GeSi3 (space group P3m1), (11-20) surface, 7.7 Å film, hydrogen-capped by PBE0@PBE -> calculated E_g 2.94 eV
Ti2AlGaO6 (space group R3) by RPBE -> calculated E_g 0.00 eV
(1 0 0) TiMoSi2 surface (space group P2_1/m), 9.7 Å thick by optB88-vdW -> calculated E_g 0.00 eV
Sn3GeTeS3Se4, nanosheet by LDA -> calculated E_g 0.28 eV
(0 1 0) Ga2AlAs2Sb surface (space group Cm), 6.3 Å thick by HSE06@PBE -> calculated E_g 0.81 eV
PdSi (palladium monosilicide), (100)-cut slab, with a thickness of about 11 Å by PBE -> calculated E_g 0.00 eV
InTiF4 (space group P-43m) by PBEsol -> calculated E_g 0.00 eV
(11-20) MgZn2O3 surface (space group P3m1), 8.2 Å thick by HSEsol -> calculated E_g 3.20 eV [experimental value: MgZn2O3 (alloy, P63mc): band gap = 3.99 eV (film, optical transmission)]
(1 1 0) rock-salt barium sulphide surface, 13.7 Å thick by PBE0@PBE -> calculated E_g 3.55 eV [experimental value: bulk BaS (NaCl structure, Fm-3m): band gap = 3.81 eV (2 K, indirect, X-Gamma)]
Mg3La3Tl2Ga (space group P-6) by PBEsol -> calculated E_g 0.00 eV
(11-20) Cd2SSe surface (space group R3m), 6.4 Å thick by HSE06@PBE -> calculated E_g 2.38 eV
(0001) Pt2Ga3 surface (space group P-3m1), 5.2 Å thick by WC -> calculated E_g 0.00 eV
(11-20) InGaP2 surface (space group P3m1), 6.0 Å thick by r2SCAN -> calculated E_g 1.35 eV [experimental value: bulk Ga0.5In0.5P (alloy, F-43m): band gap = 1.9 eV (298 K, direct, random alloy (disordered Ga/In))]
CrNiTe2 (space group Imm2) by PBE -> calculated E_g 0.00 eV
SnGeSeTe (space group Pmc21), sheet, 1 layer by PBE0@PBE -> calculated E_g 1.76 eV
GeSiO4 (space group P2_1/c) by AM05 -> calculated E_g 2.68 eV
wurtzite ZnO (space group P63mc), (10-10) surface, 11.2 Å film by HSE06@PBE -> calculated E_g 2.55 eV [experimental value: bulk ZnO (wurtzite, P63mc): band gap = 3.37 eV]
Mg4Si3GeN8 (space group P1) by HSE06@PBE -> calculated E_g 5.13 eV
(0 0 1) TiAu2 surface (space group I4/mmm), 12.7 Å thick by PBEsol -> calculated E_g 0.00 eV
(11-20) Zn2SSe surface (space group P3m1), 3.9 Å thick by LDA -> calculated E_g 3.28 eV
TaPbPCl (space group P3m1), nanosheet, 1 monolayer by rSCAN -> calculated E_g 0.00 eV
α-PtO2 (space group P-3m1), sheet, 1 layer by HSE06@PBE -> calculated E_g 3.28 eV [experimental value: PtO2 (P-3m1): band gap = 1.8 eV (nanostructure, quoted from Jin et al.)]
α-titanium tribromide, nanosheet, 2 layers thick by PBE+D3(BJ) -> calculated E_g 0.00 eV
(1 1 0) K2MgMnF6 surface (space group C2/m), 12.4 Å thick by r2SCAN -> calculated E_g 3.08 eV